We ran HSE06+D3 on a 2D form of N2S3Cl2 in P21, monoclinic (number of layers: 3) and found that its calculated E_g^dir is 2.579 eV and its hole effective mass (harmonic mean over directions) is 1.997 m_e.
When the (010) surface of Ga4NP2As in Cm, monoclinic (thickness t = 5.6 Å) is calculated with HSE12, the calculated E_g^dir is 1.594 eV.
When ZrSnSe4 in Cmc21 is calculated with HSE12s, the calculated E_g^dir is 1.063 eV.
We ran HSE06 hybrid DFT on a 2D form of Sn2HfSiO6 in R3, rhombohedral (number of layers: 2) and found that its calculated E_g^dir is 4.220 eV.
We ran HSE06+D3 on a sheet of Hf4ZrSe10 in C2/m (2 layers) and found that its calculated E_g^dir is 1.721 eV.
When the (010) surface of BeCdHgTe3 in Cm, monoclinic (thickness t = 10.9 Å) is calculated with WC, the calculated E_g^dir is 1.266 eV.
When the (11-20) surface of CaLa2ZrO6 in R-3, rhombohedral (thickness t = 6.0 Å) is calculated with HISS+SOC, the calculated E_g^dir is 5.213 eV.
When the (110) surface of CaYIr in F-43m (7.1 Å film) is calculated with optB86b-vdW (remark: doubtful: the gap is so narrow that the bands may be crossed or inverted), the calculated E_g^dir is 0.099 eV.
We ran HSE06 hybrid DFT on a (001)-oriented film of Sr5Sn2 (~8 Å thick, outermost Sn replaced by Pb) and found that its calculated E_g^dir is 0.251 eV.
When the (010) surface of Pb3SnSSe3 in Cm, monoclinic (thickness t = 8.5 Å) is calculated with HSE06 hybrid DFT, the calculated E_g^dir is 1.766 eV.
When SbS2 in C2/m, monoclinic is calculated with DFT-LDA, the calculated E_g^dir is 0.664 eV.
We ran HSE06 hybrid DFT on the (110) surface of Sr2MgBi2 in Cmc21, orthorhombic (thickness t = 4.7 Å) and found that its calculated E_g^dir is 1.445 eV.
We ran r2SCAN meta-GGA on CsHgTlCl6 in P312, trigonal and found that its calculated E_g^dir is 2.556 eV.
We ran r2SCAN meta-GGA on Ag2GeO3 in Cmc21 and found that its calculated E_g^dir is 0.497 eV.
When the (010) surface of Cu2CdIn2Se5 in Cm, monoclinic (thickness t = 6.2 Å) is calculated with HSE06 hybrid DFT, the calculated E_g^dir is 0.487 eV.
We ran HSE12 on the (11-20) surface of Al2AsSb in P3m1 (8.3 Å film) and found that its calculated E_g^dir is 2.106 eV.
When the (11-20) surface of BaCdOPo in P63mc, hexagonal (thickness t = 8.9 Å) is calculated with HSE06 hybrid DFT, the calculated E_g^dir is 2.449 eV.
We ran GGA-PBEsol on the (110) surface of K3BAs2 in C2/c (19.0 Å film) and found that its calculated E_g^dir is 1.480 eV.
We ran HSE06 hybrid DFT on the (10-10) surface of CsIBr2 in R-3m, rhombohedral (thickness t = 7.4 Å) and found that its calculated E_g^dir is 2.967 eV.
We ran HSE06 hybrid DFT on AgSbS2 in Pnma, orthorhombic and found that its calculated E_g^dir is 1.969 eV and its hole effective mass (harmonic mean over directions) is 1.437 m_e. As measured, AgSbS2 (miargyrite, monoclinic, Cc) has a band gap of 1.72 eV (powder, diffuse reflectance spectroscopy).
We ran HSE06 hybrid DFT on PbTe2 in Pnnm and found that its calculated E_g^dir is 0.839 eV.
When the (11-20) surface of In4P3As in R3m, rhombohedral (thickness t = 4.2 Å) is calculated with HSE12, the calculated E_g^dir is 2.719 eV.
When the (010) surface of In2Al3PAs4 in Cm (8.2 Å film) is calculated with HSE12, the calculated E_g^dir is 2.104 eV.
When Tl3AsSe3 in R3m, rhombohedral is calculated with GGA-PBEsol, the calculated E_g^dir is 0.285 eV. Experiment gives it a band gap of 1.3 eV.
When the (11-20) surface of BaSrTe2 in R3m, rhombohedral (thickness t = 9.4 Å) is calculated with r2SCAN+D4, the calculated E_g^dir is 2.306 eV.
When the (010) surface of Cd2HgO3 in Imm2, orthorhombic (thickness t = 5.4 Å) is calculated with r2SCAN meta-GGA, the calculated E_g^dir is 0.583 eV.
When the (100) surface of CaMgP in I4/mmm, tetragonal (thickness t = 8.2 Å) is calculated with HSE06 hybrid DFT, the calculated E_g^dir is 0.767 eV.
When MgCd4Se5 in Cm is calculated with HSE06 hybrid DFT, the calculated E_g^dir is 1.825 eV.
We ran GGA-PBEsol on the (100) surface of HgZn2S3 in Imm2, orthorhombic (thickness t = 5.8 Å) and found that its calculated E_g^dir is 1.776 eV.
We ran r2SCAN meta-GGA on the (100) surface of LaInOSe2 in P4/nmm (6.1 Å film) and found that its calculated E_g^dir is 1.098 eV.
When the (010) surface of Na2HOBr in P21/m (5.6 Å film) is calculated with HSE06 hybrid DFT, the calculated E_g^dir is 4.374 eV.
We ran r2SCAN+D4 on K4AgCl5 in I4 and found that its calculated E_g^dir is 3.763 eV.